First-principles data

NbW3S2Se6 (P3m1, #156); GFN1-xTB (tight binding) (remark: without LO-TO splitting); highest-frequency Γ mode without LO–TO splitting: 413 cm^-1
Ga3Al2N3Sb2 (R3m, #160); GGA-PBEsol (remark: without LO-TO splitting); highest-frequency Γ mode without LO–TO splitting: 728 cm^-1
TiOs2Ge (Fm-3m, #225); HISS (remark: without LO-TO splitting); highest-frequency Γ mode without LO–TO splitting: 292 cm^-1
3R-NbS2 (R3m), +4.5% shear strain between [11-20] and [0001]; optB88-vdW (remark: without LO-TO splitting); highest-frequency Γ mode without LO–TO splitting: 377 cm^-1; vs experiment: unstrained NbS2 (3-layer polytype, R3m): highest zone-centre phonon 450 cm⁻¹ (Raman spectroscopy)
RbCO3 (R-3c, #167); LDA (remark: without LO-TO splitting); highest-frequency Γ mode without LO–TO splitting: 1476 cm^-1
HfTa2MoO6 (R3, #146); GGA-PBEsol (remark: doubtful; without LO-TO splitting); highest-frequency Γ mode without LO–TO splitting: 592 cm^-1
ZrNbRuN3 (P6322); MACE-MPA-0 (machine-learned potential) (remark: without LO-TO splitting); highest-frequency Γ mode without LO–TO splitting: 496 cm^-1
Sr2PtSe (P4/mmm, #123); GGA-PBEsol (remark: without LO-TO splitting); highest-frequency Γ mode without LO–TO splitting: 157 cm^-1
Hg3Se2Te (P3m1, #156); r²SCAN (remark: without LO-TO splitting); highest-frequency Γ mode without LO–TO splitting: 169 cm^-1
Sc3FeO (Pm-3m, #221); GGA-PBEsol (remark: without LO-TO splitting); highest-frequency Γ mode without LO–TO splitting: 494 cm^-1
Ru2Al3 (P-3m1, #164); r²SCAN (remark: without LO-TO splitting); highest-frequency Γ mode without LO–TO splitting: 371 cm^-1
D03 Fe3Ge, +3% biaxial strain in the (110) plane, other dimensions held; r²SCAN (remark: without LO-TO splitting); highest-frequency Γ mode without LO–TO splitting: 270 cm^-1
HfNbAl4 (F-43m, #216); GGA-PBEsol (remark: without LO-TO splitting); highest-frequency Γ mode without LO–TO splitting: 535 cm^-1
Hf2NbTe2 (I4/mmm); vdW-DF2 (remark: without LO-TO splitting); highest-frequency Γ mode without LO–TO splitting: 206 cm^-1
Cd2Pt3Si (R-3m, #166); GGA-PBEsol (remark: without LO-TO splitting); highest-frequency Γ mode without LO–TO splitting: 347 cm^-1
Ga4C3 (R-3m, #166), +1.6% biaxial strain in the (0001) plane, other dimensions held; HSE06 (remark: without LO-TO splitting); highest-frequency Γ mode without LO–TO splitting: 693 cm^-1
zinc-blende mercuric selenide, -1% biaxial strain in the (111) plane; GGA-PBEsol (remark: without LO-TO splitting); highest-frequency Γ mode without LO–TO splitting: 127 cm^-1; vs experiment: unstrained HgSe (F-43m): highest zone-centre phonon 132 cm⁻¹ (far-infrared reflectivity)
NbCr3 (Immm, #71); HSE06 (remark: without LO-TO splitting); highest-frequency Γ mode without LO–TO splitting: 339 cm^-1
ordered Mg0.25Cd0.75Te (Pmm2, #25), +1.2% shear strain between [001] and [010]; r²SCAN (remark: without LO-TO splitting); highest-frequency Γ mode without LO–TO splitting: 252 cm^-1
SrCuO2 (Cmcm, #63), -3% biaxial strain in the (010) plane; r²SCAN (remark: without LO-TO splitting); highest-frequency Γ mode without LO–TO splitting: 647 cm^-1; vs experiment: unstrained SrCuO2 (Cmcm): highest zone-centre phonon 580 cm⁻¹ (single crystal, polarized far-infrared reflectivity fit)
Cd6S4SeTe (P3m1); PET-OMat-S (machine-learned potential) (remark: without LO-TO splitting); highest-frequency Γ mode without LO–TO splitting: 275 cm^-1
KInC2O6 (R-3, #148), +0.8% biaxial strain in the (0001) plane; r²SCAN (remark: without LO-TO splitting); highest-frequency Γ mode without LO–TO splitting: 1410 cm^-1
Ag5Cu3 (P4/mmm, #123); HSE06 (remark: without LO-TO splitting); highest-frequency Γ mode without LO–TO splitting: 207 cm^-1
ordered Zr0.5Ti0.5O2 (C2, #5), +1.5% biaxial strain in the (001) plane; GGA-PBEsol (remark: without LO-TO splitting); highest-frequency Γ mode without LO–TO splitting: 636 cm^-1; vs experiment: unstrained Zr0.5Ti0.5O2 (zirconium titanate, Zr/Ti disordered, Pbcn): highest zone-centre phonon 790 cm⁻¹ (powder, Raman spectroscopy)
AgCu3Pt2 (P3m1, #156); EAM (force field) (remark: without LO-TO splitting); highest-frequency Γ mode without LO–TO splitting: 255 cm^-1
Ag2InBiCl6 (R3, #146); r²SCAN (remark: without LO-TO splitting); highest-frequency Γ mode without LO–TO splitting: 251 cm^-1
Sc6Ga2C (Fm-3m, #225); r²SCAN (remark: without LO-TO splitting); highest-frequency Γ mode without LO–TO splitting: 545 cm^-1
ZnAl2GeN4 (I-42m); GGA-PBEsol (remark: without LO-TO splitting); highest-frequency Γ mode without LO–TO splitting: 725 cm^-1
BaPdSnSi2 (I4mm, #107), +3% shear strain between [001] and [110]; GGA-PBEsol (remark: without LO-TO splitting); highest-frequency Γ mode without LO–TO splitting: 280 cm^-1
Cu3BiSe4 (P-43m, #215); PET-OMat-S (machine-learned potential) (remark: without LO-TO splitting); highest-frequency Γ mode without LO–TO splitting: 188 cm^-1
Ba2As (I4/mmm, #139); GGA-PBEsol (remark: without LO-TO splitting); highest-frequency Γ mode without LO–TO splitting: 140 cm^-1
ordered ZnS0.2Te0.8 (I-4m2, #119); PET-OMAD-S (machine-learned potential) (remark: without LO-TO splitting); highest-frequency Γ mode without LO–TO splitting: 264 cm^-1